DFT results

Calculations on CaCoOS in No. 36 with r²SCAN yield a largest spin moment on one atom of 2.374 μB. As measured, CaCoOS (P63mc) has an ordered moment of 2.72 μB (for Co, 8 K, neutron powder diffraction).
Calculations on VCl3 in C2/m with HSE06+D3(BJ) yield a largest spin moment on one atom of 1.834 μB.
With HSE06, we obtain for RbErS2 in No. 166 a largest spin moment on one atom of 2.964 μB.
With r²SCAN, we obtain for R-phase bismuth iron oxide (biaxially strained by -1% in the (11-20) plane) a largest spin moment on one atom of 3.874 μB, an energy relative to the unstrained cell of 1.374 meV/atom and a mean in-plane stress, positive in tension of -1.803 GPa. In experiments on unstrained BiFeO3 (perovskite, R3c), the ordered moment is 3.7 μB (for Fe, neutron diffraction).
With HSE06, we obtain for AuCrTe2 in No. 8 (remark: not the ground state) a largest spin moment on one atom of 3.397 μB.
With HSE06, we obtain for Pu2SOCl2 in No. 115 a largest spin moment on one atom of 4.731 μB.
Calculations on CrGa in Pm-3m with HSE06 yield a largest spin moment on one atom of 3.683 μB.
With PBEsol, we obtain for LiMnPO in No. 51 a largest spin moment on one atom of 2.424 μB.
With PBEsol, we obtain for cubic Mn3B7O13Br boracite (↑↑ spin arrangement) a largest spin moment on one atom of 4.063 μB.
With r²SCAN, we obtain for MgMnCl4 in P2/m a largest spin moment on one atom of 4.523 μB.
Calculations on vanadium(II) sulfide in No. 186 (↑↓↑↓ spin order) with HSE06 yield a largest spin moment on one atom of 2.328 μB.
With optB86b-vdW, we obtain for NaInMoF6 in No. 149 (same cell size and shape as NaInTiF6) a largest spin moment on one atom of 1.703 μB.
With PBEsol, we obtain for CsRb2MnO4 in No. 82 (same cell size and shape as CsRb2ReO4) a largest spin moment on one atom of 1.588 μB.
Calculations on Na2AuCoO4 in No. 6 (external pressure of 6 GPa) with HSE06 yield a largest spin moment on one atom of 1.765 μB.
With r2SCAN+rVV10, we obtain for LiLa2FeO6 in R-3 (remark: not the ground state) a largest spin moment on one atom of 2.448 μB.
Calculations on VOF2 in Imm2 (spins up-up-down-down) with HSE06+D3(BJ) yield a largest spin moment on one atom of 1.091 μB and an energy relative to the parallel start of -0.108 meV per V atom.
Calculations on C12H24MnN6O2S4 in P21/c (at 4 GPa) with MVS yield a largest spin moment on one atom of 4.465 μB.
Calculations on GdCdAsO in No. 129 (same cell size and shape as GdZnAsO) with PBEsol yield a largest spin moment on one atom of 6.759 μB.
With r²SCAN, we obtain for YMn3Al3GaO12 in No. 148 (magnetic ordering: UUD) a largest spin moment on one atom of 3.281 μB and an energy relative to the parallel start of -13.05 meV per Mn atom.
With PBEsol+SOC, we obtain for CrAl in No. 227 (biaxially strained by -1.5% in the (110) plane) a largest spin moment on one atom of 1.188 μB and a largest orbital moment on one atom, in size of 0.003 μB.
With HSE12s, we obtain for Ba2PrRuO6 in No. 123 (ordering with P4/mmm symmetry, 67% of pairs unlike) a largest spin moment on one atom of 1.616 μB. Experiment gives Ba2PrRuO6 (P21/c) an ordered moment of 2.2 μB (for Pr, give or take 0.1, at 7 K, by neutron diffraction).
With HSEsol, we obtain for RbCuInF6 in No. 149 a largest spin moment on one atom of 0.783 μB.
With PBEsol+U, we obtain for CsCrSO6 in No. 149 (magnetic ordering: UUD) a largest spin moment on one atom of 1.135 μB and an energy relative to the parallel start of -4.399 meV per Cr atom.
With HSE06, we obtain for BaMoSe3 in No. 194 a largest spin moment on one atom of 1.527 μB.